Calculated properties

Calculations on As2BeSi4 [I4_1/amd, tetragonal] with diffusion Monte Carlo on cohesion (with LDA's fixed nodes) yield a DMC cohesive energy of 4.13 eV per atom. With r²SCAN, we obtain for Ba4NaO12Sb3 [Im-3m, cubic] a net magnetic moment μ of 0.0 μ_B/atom. Calculations on Na4PdO3 [P-1] with r²SCAN yield a net magnetic moment μ of 0.0 μ_B/atom. Calculations on Lu3MgN [Pm-3m, cubic] with r²SCAN yield a bulk modulus of 87 GPa. Calculations on GeLiMn [F-43m, cubic] with PBE yield a ΔHf of 0.0 eV per atom. With PBEsol, we obtain for BeIrLu [P6_3/mmc, hexagonal] a direction-averaged CLTE (PBEsol, full QHA, T = 300 K) of 9.0 ppm/°C and a proportion of the positive thermal expansion contribution cancelled by negative-Grüneisen phonons at 300 K in PBEsol of 9 %. With r²SCAN, we obtain for CdS2O7 [P-1] a mean atomic volume of 15 A^3/atom. Calculations on Cd2Cl7Na3 [R-3m, rhombohedral] with vdW-DF3-opt2 yield a mean atomic volume of 26 A^3/atom. With r²SCAN+U+rVV10, we obtain for Br6MnNaTi [P312, trigonal] a density of 4.01 g/cm³. Calculations on CaCl4Pd [P-42_1m, tetragonal] with r²SCAN+rVV10 yield a density of 3.13 g/cm³ and a crystal binding energy relative to isolated atoms of 3.66 eV per atom. With PBE, we obtain for ReGa2Ge [P21/c] a ΔHf of -0.1 eV per atom. Calculations on Li2O4TiV [P2/m, monoclinic] with r²SCAN+U yield a net magnetic moment μ of 0.0 μ_B/atom. Calculations on Cl2NbS2 [C2/m, monoclinic] with HSE06 yield a calculated Eg^dir of 2.43 eV. With r²SCAN, we obtain for perovskite CaZrS3 [Pnma] a density of 3.39 g/cm³, an energy relative to competing phases of 25 meV/atom and a crystal binding energy relative to isolated atoms of 5.36 eV per atom. With r²SCAN+D4, we obtain for MoSeTe [P2_1/m, monoclinic] a mean atomic volume of 24 A^3/atom. Calculations on In2MgSe4 [R-3m, rhombohedral] with evGW0 from r²SCAN yield an evGW0 direct band gap of 1.87 eV. Calculations on Ge2LiO6Sc [C2/c, monoclinic] with r²SCAN yield a density of 4.12 g/cm³, an energy relative to competing phases of 8 meV/atom and a crystal binding energy relative to isolated atoms of 5.47 eV per atom. With r²SCAN, we obtain for Li2Mn2O3 [I4/mmm, tetragonal] (remark: the magnetic order is undecided) a net magnetic moment μ of 0.0 μ_B/atom. Calculations on Fe2O11Sr2W2 [R32, rhombohedral] with r²SCAN+U yield a density of 4.62 g/cm³ and an energy relative to competing phases of 203 meV/atom. With r²SCAN+U+rVV10, we obtain for Cl3NaV [Cmcm, orthorhombic] a ΔHf of -1.7 eV per atom. With r²SCAN+U, we obtain for F12Na4Ni3 [R-3, rhombohedral] a density of 3.65 g/cm³. With r²SCAN, we obtain for MgPdAl [Pnma] a net magnetic moment μ of 0.0 μ_B/atom. Calculations on Au3Mn [Pmmn, orthorhombic] with r²SCAN yield a mean atomic volume of 17 A^3/atom. Calculations on CrFO [P3m1, trigonal] with r²SCAN+rVV10 (remark: the magnetic order is undecided) yield a highest magnetic moment on any atom of 2.40 Bohr magnetons, a magnetisation μ0M of 1.04 T and a FM stabilisation energy against the most favourable competing order of 0.0 meV per magnetic atom. Calculations on Al2ReW [P4mm, tetragonal] with r²SCAN yield a ΔHf of -0.3 eV per atom. Calculations on L11 PtCu [R-3m] with r²SCAN yield a modulus of rigidity (G) of 82 GPa and an E-modulus of 218 GPa. Calculations on Li2Ni3O8Sn [C2/m, monoclinic] with r²SCAN+U yield a mean atomic volume of 10 A^3/atom. With r²SCAN+rVV10, we obtain for NaSe4VZr2 [R-3m, rhombohedral] a density of 5.79 g/cm³, an energy relative to competing phases of 74 meV/atom, a crystal binding energy relative to isolated atoms of 4.97 eV per atom and a total DOS at the Fermi energy of 0.36 per eV per atom. With r²SCAN+rVV10, we obtain for LiO4Re [Cmcm, orthorhombic] a mean atomic volume of 13 A^3/atom. As measured, LiO4Re (P-1) has a volume of 14.47 Å³/atom (diffraction). With r²SCAN, we obtain for As3RbZn4 [R-3m, rhombohedral] a net magnetic moment μ of 0.0 μ_B/atom. With r²SCAN, we obtain for AlH3Rb2 [P6_3mc, hexagonal] a ΔHf of -0.2 eV per atom. With r²SCAN, we obtain for Cu4Mn3O12Y [Im-3, cubic] a mean atomic volume of 10 A^3/atom.